| crystal | space group | case | expt. | method | remark | result |
|---|---|---|---|---|---|---|
| CuC$_2$NH$_2$Br | #2 | -1.2% (010) biaxial strain | - | DSH+SOC | - | theoretical smallest valence-to-conduction band gap at the same k-point 3.843 eV |
| Cu$_2$SrTe$_2$ | #139 | ε_[100] = -1.2%, uniaxial | - | DFT-HSE06 | without LO-TO splitting | maximum zone-center phonon frequency (no LO-TO splitting) 139 1/cm |
| Sr$_4$SbBiO | #107 | in the Ba$_4$SbBiO lattice | - | DFT-HSE06 | - | theoretical band gap 1.2 eV |
| FeTaO4 | I-4m2 | -1.2% biaxial strain in the (001) plane | - | PBEsol+U | - | magnetic moment per atom 0.0 μB per atom |
| ordered Ta$_5$Mo$_{0.5}$W$_{0.5}$ | #2 | - | - | DFT (LDA) | - | near-Fermi-level density of states (DOS, window half-width ≈ 0.4 eV) 1.109 states/eV per atom |
| Al4BAs5 | R3m | - | - | DD-PBE0 | - | theoretical smallest valence-to-conduction band gap at the same k-point 0.978 eV |
| Cu3Au-type Pt$_3$Sn | - | - | volume = 16.00 Å³/atom (diffraction) | DFT-r2SCAN | - | V/N 16 Å³ per atom |
| ZnYSi | #109 | - | - | N12 | - | near-Fermi-level density of states (DOS, window half-width ≈ 0.2 eV) 0.427 states/eV per atom |
| NiAs-type CuSn | - | (10-10)-plane biaxial strain: +2.4%, cell clamped out of plane | - | PET-OMAD-S (machine-learned potential) | - | total energy per atom referenced to zero strain 11.67 meV/atom; average in-plane stress (σ$_{xx}$ + σ$_{yy}$)/2 (tensile > 0) 4.058 GPa |
| ordered Sr$_{0.5}$Ca$_{0.5}$S | #166 | +1% (10-10) biaxial strain | - | DFT-r2SCAN | - | ε$_⊥$ (normal to the (10-10) plane) -0.648 % |
| stibnite-type bismuth(III) sulfide | - | -0.75% (100) biaxial strain | - | MACE-MPA-0+D3(BJ) (machine-learned potential) | without LO-TO splitting | maximum zone-center phonon frequency (no LO-TO splitting) 304 1/cm |
| ordered MgIn$_{1.5}$Ga$_{0.5}$O$_4$ | #166 | -2.4% (11-20) biaxial strain | - | HSEsol+SOC | - | theoretical band gap 3.7 eV |
| CaZn3Al4 | P4/mmm | - | - | DFT-PBEsol | without LO-TO splitting | maximum zone-center phonon frequency (no LO-TO splitting) 299 1/cm |
| ordered GeS$_{0.5}$Te$_{0.5}$ | #160 | - | - | rVV10 | - | minimum optical phonon frequency ω$_{min}$ at the Γ point (imaginary modes negative) 58.72 1/cm |
| Sr2ZnIn3 | Cm | on the lattice of Sr2MgIn3 | - | TPSS | - | near-Fermi-level density of states (DOS, window half-width ≈ 0.2 eV) 0.396 states/eV per atom |
| Zr$_2$As | #139 | P = 16 GPa | - | SOGGA11 | - | V/N 18 Å³ per atom |
| Hf2CSb | R-3m | on the lattice of Ti2CSb | - | MS1 | - | near-Fermi-level density of states (DOS, window half-width ≈ 0.2 eV) 0.484 states/eV per atom; average Fermi velocity 5.745 10⁵ m/s |
| Cu$_8$Ru | #139 | P = 9 GPa | - | N12 | - | V/N 11 Å³ per atom |
| SnC2N2O2 | P-1 | - | - | mBJ | - | direction-averaged hole mass m$_h$ (harmonic mean) 1.296 m_e |
| Au$_3$K$_3$P$_2$ | #166 | - | - | DFT-r2SCAN | - | static relative permittivity 14 |
| elpasolite-type AlNaCs$_2$F$_6$ | - | -2% (001) biaxial strain | unstrained AlNaCs2F6 (R-3m): volume = 16.42 Å³/atom (diffraction) | PET-OMat-S (machine-learned potential) | - | V/N 17 Å³ per atom |
| Zn4S2SeTe | Cm | - | - | TASK | - | electron effective mass m* 0.22 m_e |
| Li3Au3HF5 | Cm | - | - | DFT-PBEsol | doubtful | direction-averaged hole mass m$_h$ (harmonic mean) 1.620 m_e |
| hcp Ag | P63/mmc | - | Ag (phase not stated): band gap = 0 eV (a metal, no gap) | BEEF-vdW | - | theoretical band gap 0.0 eV |